Calculated properties

[DFT (PBE)] NiCoFe2 (space group Pmmm): net magnetization = 1.9 μB/atom
[r2SCAN meta-GGA] MnPtSe3S, sheet: net magnetization = 0.5 μB/atom
[DFT-LDA] Bh PtCo: net magnetization = 1.1 μB/atom; vs measured: PtCo (P4/mmm): saturation moment per atom 1.2 μB (magnetization)
[DFT (PBEsol)] ordered FeSn0.5Si0.5 (space group P-6m2): net magnetization = 0.6 μB/atom